{"compound": "Ir₂CoNi", "space_group": "I4̄m2, no. 119", "method": "HSE06 hybrid DFT", "remark": "doubtful: a missing or small moment may come from starting with too little spin, or none", "density of states within about 0.2 eV of the Fermi level [states/eV per atom]": 0.688, "mean Fermi velocity [10⁵ m/s]": 4.624}
{"compound": "tin(IV) selenide", "space_group": "R3̄m, no. 166", "system": "pressurized to 4.5 GPa", "method": "DFT-LDA", "theoretical band gap [eV]": 0.0, "measured": "SnSe2 (P-3m1) at ambient pressure: band gap 1.31 eV (indirect absorption edge at 5-300 K)"}